Computed values

| Crystal | Symmetry | Method | Cell volume per atom [Å3/atom] | experiment |
|---|---|---|---|---|
| C9H13NO6S | P21 | r2SCAN+rVV10 | 9.2 | - |
| K2NaCrCl6 | Fm-3m | r2SCAN+U+rVV10 | 24.8 | - |
| monoclinic Yb<sub>4</sub>O<sub>4</sub>Se<sub>3</sub> | C2/m | DFT (r2SCAN) | 17.7 | - |
| rhombohedral Zr<sub>2</sub>RuZn<sub>3</sub> | R-3m | DFT (r2SCAN) | 16.3 | - |
| orthorhombic ZrZnSi | Pnma | DFT (r2SCAN) | 16.3 | - |
| monoclinic Rb<sub>2</sub>H<sub>4</sub>TeO<sub>6</sub> | C2/c | r2SCAN+rVV10 | 13.8 | - |
| trigonal TlErGeBr<sub>6</sub> | P312 | r2SCAN+rVV10 | 34.3 | - |
| Mg2Zr3Au3 | P63/mcm | DFT (r2SCAN) | 19.8 | - |
| tetragonal Cl5 Cu1 K2 Tl1 | P4/mmm | r2SCAN+rVV10 | 26.4 | - |
| La6SnAs4 | Cmcm | r2SCAN+rVV10 | 31.6 | - |
| orthorhombic LaAs<sub>2</sub> | Cmce | r2SCAN+rVV10 | 24.8 | LaAs2 (Cc): volume = 24.90 Å³/atom (295 K, diffraction) |
| tetragonal La<sub>2</sub>Ir<sub>3</sub>PdGe<sub>4</sub> | P-4m2 | DFT (r2SCAN) | 18.9 | - |